{"formula": "lithium copper silicide LiCu2Si", "sg": "Fm-3m", "xc": "LDA", "V/N [Å³ per atom]": 11, "experiment": "volume = 12.04 Å³/atom (diffraction)"}
{"formula": "InGaPSb", "sg": "R3m", "case": "+2.4% uniaxial strain along [0001]", "xc": "r²SCAN", "average DOS within approximately ±0.2 eV of the Fermi level [states/eV per atom]": 0.065, "ΔE vs. the undeformed cell [meV atom⁻¹]": 5.095, "uniaxial stress (tension positive) [GPa]": 2.461}
{"formula": "KZn2BO3Cl2", "sg": "R32", "case": "+0.75% biaxial strain in the (0001) plane", "xc": "SevenNet-l3i5 (machine-learned potential)", "remark": "without LO-TO splitting", "highest optical phonon frequency at Γ [cm⁻¹]": 1197}
{"formula": "CsLiSnBr2Cl4", "sg": "C2", "xc": "GGA-PBEsol", "orientationally averaged electronic relative permittivity εr,∞": 2.884, "mean long-wavelength refractive index": 1.698}
{"formula": "Sn2WMoSe8", "sg": "P3m1", "case": "on the lattice of Sn2WMoS8", "xc": "v2-sregTM", "average DOS within approximately ±0.4 eV of the Fermi level [states/eV per atom]": 0.256}
{"formula": "MoSTe", "sg": "R3m", "xc": "HSE06+D3(BJ)", "theoretical electronic band gap [eV]": 0.9}
{"formula": "HgAlSF", "sg": "P3m1", "xc": "rVV10", "B0 [GPa]": 22}
{"formula": "Pb3MgS3Se", "sg": "R3m", "xc": "HLE17", "orientationally averaged effective hole mass (harmonic average) [mₑ]": 0.282}
{"formula": "Y3CuAl3Sn2", "sg": "P-62m", "xc": "GGA-PBEsol", "electrical resistivity at 300 K [uOhm cm]": 31}
{"formula": "zinc telluride ZnTe", "sg": "P6_3/mmc", "xc": "LDA", "average DOS within approximately ±0.4 eV of the Fermi level [states/eV per atom]": 0.319}
{"formula": "In4Se3S", "sg": "Cm", "xc": "PET-OMAD-S+D3(BJ) (machine-learned potential)", "G_Hill [GPa]": 18.52, "Young's modulus E in the Hill approximation [GPa]": 47.13, "VRH Poisson's ratio": 0.272}
{"formula": "Ga2Al3P2As3", "sg": "R3m", "xc": "LDA", "formation enthalpy [eV/atom]": -0.5}
{"formula": "AuGeAs2", "sg": "C2/m", "case": "+1.5% biaxial strain in the (010) plane, other dimensions held", "xc": "GGA-PBEsol", "mean nearest-neighbor separation [angstrom]": 2.570, "shortest Ge–X distance (X in the first shell) [angstrom]": 2.744, "first-shell Ge bond distance (max.) [angstrom]": 2.822}
{"formula": "magnesium zirconium oxide MgZrO3", "sg": "R-3c", "xc": "GGA-PBEsol", "lowest optical phonon frequency at Γ (imaginary shown as negative) [cm⁻¹]": -197.7, "orientationally averaged electronic relative permittivity εr,∞": 4.484, "mean long-wavelength refractive index": 2.118, "birefringence Δn (ne − no)": 0.030}
{"formula": "Ca-In-Sn compound CaIn2Sn2", "sg": "P-3m1", "xc": "r²SCAN", "average DOS within approximately ±0.2 eV of the Fermi level [states/eV per atom]": 0.216, "Drude plasma energy ħω_p averaged over directions [eV]": 2.827, "unscreened plasma energy in the basal plane [eV]": 3.164, "c-axis unscreened plasma energy [eV]": 1.988, "ρ × λ (directional average) [10⁻¹⁶ Ω m²]": 42.89, "in-plane ρλ product [10⁻¹⁶ Ω m²]": 34.96}
{"formula": "lithium zinc nitride Li4ZnN2", "sg": "R-3m", "xc": "LDA", "orientationally averaged effective hole mass (harmonic average) [mₑ]": 1.129}
{"formula": "tantalum titanium carbide Ta2TiC3", "sg": "I4/mmm", "xc": "PET-OMAD-S (machine-learned potential)", "G_Hill [GPa]": 169.9, "Young's modulus E in the Hill approximation [GPa]": 426.8, "C11 [GPa]": 508.6, "C12 [GPa]": 246.3, "C13 [GPa]": 123.7, "C33 [GPa]": 618.1}
{"formula": "iron nickel germanide Fe3Ni4Ge", "sg": "P4/mmm", "case": "at 8 GPa", "xc": "r²SCAN", "V/N [Å³ per atom]": 11}
{"formula": "Cd2Zn3SSe4", "sg": "R3m", "case": "-3% biaxial strain in the (11-20) plane", "xc": "PET-OMat-S+D3(BJ) (machine-learned potential)", "V/N [Å³ per atom]": 24}
{"formula": "Zn2CdHgS3Se", "sg": "Pm", "case": "-2.4% biaxial strain in the (001) plane", "xc": "HSE", "remark": "without LO-TO splitting", "highest optical phonon frequency at Γ [cm⁻¹]": 322}
{"formula": "Ag-Zn-In compound Ag2ZnIn", "sg": "Cmmm", "xc": "BEEF-vdW", "average DOS within approximately ±0.2 eV of the Fermi level [states/eV per atom]": 0.297, "mean Fermi velocity ⟨vF⟩ [10⁵ m/s]": 10.45, "G_Hill [GPa]": 10.30, "Young's modulus E in the Hill approximation [GPa]": 29.12, "VRH Poisson's ratio": 0.414, "speed of sound (longitudinal, polycrystalline) [km/s]": 2.882}
{"formula": "cubic Zr2C", "sg": "Fd-3m", "xc": "r²SCAN", "formation enthalpy [eV/atom]": -0.8}
{"formula": "Mn-Co-Ga compound Mn2Co3Ga", "sg": "Cmmm", "xc": "r²SCAN", "lowest optical phonon frequency at Γ (imaginary shown as negative) [cm⁻¹]": 124.7}
{"formula": "hafnium tantalum carbide HfTa2C2", "sg": "Immm", "xc": "r²SCAN", "theoretical electronic band gap [eV]": 0.0}